Calculated properties

When ZnReO3 in R32 is calculated with r²SCAN, the bulk modulus is 205 GPa.
When trigonal AgBiS3Sn in No. 156 is calculated with r2SCAN+rVV10, the bulk modulus is 60 GPa.
We ran r²SCAN on tetragonal dysprosium nickel borocarbide in No. 139 and found that its bulk modulus is 197 GPa. Experiment gives it a bulk modulus of 200 GPa.
When tetragonal iron(III) oxide in No. 141 is calculated with r2SCAN+U, the bulk modulus is 157 GPa. Experimentally, Fe2O3 (R-3c) has a bulk modulus of 231 GPa (powder, X-ray diffraction under hydrostatic compression below 30 kbar).
When rhombohedral Al2AsSi4Y3Zn2 in No. 160 is calculated with r²SCAN, the bulk modulus is 82 GPa.
When tetragonal SiTe4Tl2Zn in No. 121 is calculated with r2SCAN+rVV10, the bulk modulus is 29 GPa.
We ran r²SCAN on orthorhombic Ba2O3Pd in No. 71 and found that its bulk modulus is 97 GPa.
When tetragonal Ga2H3NbSbTi8 in No. 123 is calculated with r²SCAN, the bulk modulus is 134 GPa.
When cubic AsK2O6Ta in No. 225 is calculated with r²SCAN, the bulk modulus is 203 GPa.
We ran r²SCAN on hexagonal InN3Y4 in No. 194 and found that its bulk modulus is 118 GPa.
When orthorhombic Al2GaNi in No. 62 is calculated with r²SCAN, the bulk modulus is 120 GPa.
When orthorhombic zirconium tritelluride in No. 63 is calculated with r2SCAN+D4, the bulk modulus is 40 GPa.
When LiSr2UO4N in Cmme is calculated with r2SCAN+U, the bulk modulus is 94 GPa.
We ran r²SCAN on tetragonal AlGd3Mg2O12Si2 in No. 142 and found that its bulk modulus is 164 GPa.
When rhombohedral silver bismuth telluride in No. 166 is calculated with r2SCAN+rVV10, the bulk modulus is 56 GPa.
We ran PBEsol on Th4C3 in Pm-3m and found that its bulk modulus is 120 GPa.
When hexagonal C4MoTi2V in No. 194 is calculated with r²SCAN, the bulk modulus is 304 GPa.
We ran r2SCAN+rVV10 on tetragonal thorium oxytelluride in No. 129 and found that its bulk modulus is 86 GPa.
We ran r²SCAN on ZnPt3O7 in Pnma and found that its bulk modulus is 88 GPa.
We ran r²SCAN on YCu4Zn in P-6m2 and found that its bulk modulus is 116 GPa.
We ran r2SCAN+rVV10 on monoclinic O2SbTl in No. 15 and found that its bulk modulus is 28 GPa.
We ran r²SCAN on hexagonal boron nitride in No. 187 and found that its bulk modulus is 131 GPa. Experiment gives BN (zinc blende, F-43m) a bulk modulus of 400 GPa (300 K, adiabatic, derived from elastic constants).
We ran r2SCAN+rVV10 on Rb2BrCl5 in R-3m and found that its bulk modulus is 17 GPa.
We ran r2SCAN+rVV10 on Y3Au3Bi4 in I-43d and found that its bulk modulus is 81 GPa.